Computed values

CaAl2O4 [P21/m], (010) surface, 5.7 Å film by HSE06 hybrid DFT => calculated lowest direct band-gap energy E_dir 5.185 eV
(100)-oriented monoclinic LiMgCl2Br surface [P2_1/m, no. 11], 12.5 Å film by AM05 => CBM depth below vacuum 2.17 eV
Cr3Si-type Mo3Sn, Hf(Mo), 1 in 24 by SOGGA => near-Fermi-level density of states (DOS, window half-width ≈ 0.4 eV) 0.551 states/eV per atom
α-silver aluminate by HISS => calculated largest gap near EF 3.677 eV, calculated HOMO-LUMO energy gap ΔEHL 3.677 eV; vs expt.: band gap = 3.2 eV (3-layer polytype, powder, diffuse reflectance)
(110)-oriented tetragonal MoNi2Zn surface [P4/mmm, no. 123], 5.6 Å film by r2SCAN+rVV10 => surface energy σ 2.77 J/m2
(11-20)-oriented hexagonal CaAlAsO surface [P6_3mc, no. 186], 5.8 Å film by HSE06 hybrid DFT => CBM depth below vacuum 2.59 eV
rhombohedral Ba2La2CoTe2O12 [R-3, no. 148], V(O) (q = 0) (next to 1 Te), 38-atom cell, from the pure elements by r2SCAN meta-GGA => formation enthalpy 2.71 eV
(101)-oriented tetragonal Pt3Ga surface [I4/mcm, no. 140], 11.2 Å film by r2SCAN meta-GGA => work function φ 5.15 eV
CaRh2GaGe [I4mm], (100) surface, 6.2 Å film by SG4 => work function φ 3.93 eV
tetragonal IrCu7 [P4/mmm, no. 123], V(Cu) (q = 0) (site 2 of 4), 32-atom cell, Cu-rich by DFT (PBEsol) => formation enthalpy 1.29 eV
orthorhombic TiNb2Co4Ge4 [Imm2, no. 44] by DFT (PBEsol) => formation energy per atom -0.47 eV atom⁻¹
tetragonal Ca3YPt4 [I4/mmm, no. 139], Y(Ca) (q = 0) (8-fold site), 32-atom cell by HSEsol (remark: doubtful) => near-Fermi-level density of states (DOS, window half-width ≈ 0.4 eV) 0.283 states/eV per atom
MgZrAuAg [F-43m], neutral Zr vacancy, 32-atom cell, from the pure elements by OFR2 (remark: doubtful: it includes the strain energy of another functional's geometry) => formation enthalpy 1.81 eV
cubic MgAuIn [F-43m, no. 216], Cd(In), 1 in 16 by optB88-vdW (remark: doubtful: it includes the strain energy of another functional's geometry) => substitutional energy 0.18 eV
SnPbSeTe [C2] by HSE06 hybrid DFT => calculated energy band gap 0.34 eV
(10-10)-oriented hexagonal Ti3Co2Cu3 surface [P-62m, no. 189], 5.6 Å film by WC (remark: doubtful: it includes the strain energy of another functional's geometry) => surface energy σ 2.92 J/m2